Simulation summary

At the LDA level, Li6CaCl8 (Fm-3m) shows an effective mass of electrons of 1.23 m_0.
According to revPBE, Ta3Nb2C5 (R-3m) has a calculated electronic band gap of 0.00 eV.
At the PET-OMAD-S+D3(BJ) (machine-learned potential) level, CdZnSe2 (R3m) (+2% biaxial strain in the (0001) plane) shows an energy relative to the unstrained structure of 6.049 meV atom⁻¹ and a mean in-plane stress (negative in compression) of 1.944 GPa.
At the LDA level, SiO2 (P6_222) shows an a of 5.042 Å, a cell length c of 5.529 Å, a mass per unit volume of 2.459 g/cm3, a mean NN distance of 1.605 Å, a shortest bond length from Si to its first coordination sphere of 1.605 Å and a longest center-to-vertex distance in the Si coordination polyhedron of 1.605 Å. When it is measured, a = 4.999, c = 5.459 Å (β-quartz) and the density is 2.533 g/cm³ (high quartz (hexagonal, called α in source), high-temperature form).
At the LDA level, defect stannite ZnIn2Se4 (I-42m) shows an effective mass of electrons of 0.09 m_0.
According to PBEsol, CaZn2 (Imma) has an a of 4.512 Å, a b-axis lattice constant of 7.241 Å, a cell length c of 7.401 Å, a mass per unit volume of 4.692 g/cm3 and a mean NN distance of 2.754 Å. As measured, it has a = 4.591, b = 7.337, c = 7.667 Å (on the paper's own axes).
At the r²SCAN level, CaTiMoO6 (P312) (+2% uniaxial strain along [0001]) shows a calculated direct gap Eg,dir of 3.170 eV.
At the WC level, NiAgCuAl (F-43m) (remark: doubtful: it includes the strain energy of another functional's geometry) shows a ΔEf of -0.08 eV per atom.
According to PBE+D3(BJ), Ga2NP (Amm2) has a V/N of 16.3 Å^3/atom.
At the HSE06@PBE level, GaB5N5P (Amm2) shows a calculated direct gap Eg,dir of 2.123 eV.
At the PBEsol level, TiSiC2 (P6_3mc) shows a polycrystalline shear modulus in the Voigt-Reuss-Hill approximation of 71.78 GPa, an E_VRH of 191.1 GPa, an elastic stiffness constant C11 of 342.2 GPa, an elastic stiffness constant C12 of 119.2 GPa and an elastic stiffness constant C13 of 101.6 GPa.
At the PBE level, BaTiTe2H2 (Pmm2) (+0.75% biaxial strain in the (100) plane) shows a longest center-to-vertex distance in the H coordination polyhedron of 2.061 Å and a strain perpendicular to the (100) plane of -0.378 %.